Simulation summary

When zinc metasilicate [C2/m, monoclinic] is calculated with PW91, the volume is 9.8 Å³/atom. When ZnSiO3 (C2/c) is measured, the volume is 11.05 Å³/atom (diffraction).
We ran DFT (LDA) on Ti₃NbC₄ [P4̄3m, cubic] (under uniaxial strain of +1% in the [110] direction) and found that its volume is 12.8 Å³/atom.